Calculated properties

zinc-blende SnC, +1.6% strain along [110], no Poisson relaxation by DFT (PBEsol) -> strain energy per atom 3.140 meV/atom, uniaxial stress (+ tensile, − compressive) 4.183 GPa
Mo4Se7S, sheet, -1% biaxial strain in its plane by MS2 (remark: doubtful) -> E_vac − E_VBM 5.38 eV
trigonal ZnCd2Se2Te (P3m1, trigonal) by DFT (PBEsol) -> hole effective mass m_h* harmonically averaged over directions 0.155 m₀
Pb3SnHf2O9 (P4/mmm) by DFT (PBEsol) -> crystal density 9.994 g/cm³, nearest-neighbor distance averaged over all atoms 2.210 Å, unit cell dimension a 4.105 Å, unit-cell edge length c 12.24 Å, average of the 6 shortest interatomic distances from the Hf site 2.051 Å
trigonal PtCu2 (P-3m1, trigonal) by DFT (PBE) -> electronic DOS in a window of about ±0.2 eV centered on the Fermi energy 0.346 states/eV per atom, Fermi velocity averaged over the Fermi surface 8.457 10⁵ m/s
mitrofanovite Pt3Te4, under biaxial strain of +2% in the (0001) plane by r2SCAN+rVV10 -> volume per atom 24.2 Å³/atom; vs experimental value: unstrained Pt3Te4 (R-3m): volume = 23.21 Å³/atom (diffraction)
Ge2SSe (R-3m) by DFT (PBEsol) -> volume per atom 20.2 Å³/atom
tetragonal Mg2LiPd3In2 (P-4m2, tetragonal) by optB88-vdW -> total DOS at the Fermi energy 0.334 states/eV per atom
monoclinic AuCu7O4 (P2/m, monoclinic) by r2SCAN meta-GGA -> calculated E_g 0.64 eV
orthorhombic CuFe5Pt2 (Cmmm, orthorhombic) by DFT (PBE) -> crystal density 11.66 g/cm³, nearest-neighbor distance averaged over all atoms 2.603 Å, unit cell dimension a 7.288 Å, cell length b 7.692 Å, unit-cell edge length c 3.722 Å, average of the 12 shortest interatomic distances from the Cu site 2.636 Å
monoclinic Ga5As4Sb (Cm, monoclinic), uniaxially strained by +4.5% along [010] by GLLB-SC -> calculated E_g 0.38 eV
hexagonal Pd2AuAgZn2 (P-6m2, hexagonal) by DFT (PBEsol) -> electronic DOS in a window of about ±0.2 eV centered on the Fermi energy 0.278 states/eV per atom
monoclinic CdHfO3 (Cm, monoclinic) by RPBE -> hole effective mass m_h* harmonically averaged over directions 1.473 m₀
LiH (Fm-3m), -2% biaxial strain in the (111) plane by DFT-LDA -> mean electronic dielectric constant ε_∞ 4.967; vs experimental value: unstrained LiH (Fm-3m): electronic permittivity = 3.6 (table mostly at 300 K)
monoclinic SbAl2PAs2 (Cm, monoclinic) by DFT (PBE) -> lowest optical phonon frequency at Γ (imaginary shown as negative) 74.72 1/cm
hexagonal Pb3C2Ge (P63mc, hexagonal) by r2SCAN meta-GGA -> crystal density 8.710 g/cm³, nearest-neighbor distance averaged over all atoms 2.378 Å, unit cell dimension a 3.963 Å, unit-cell edge length c 20.14 Å, average first-shell bond length around the Pb site 2.368 Å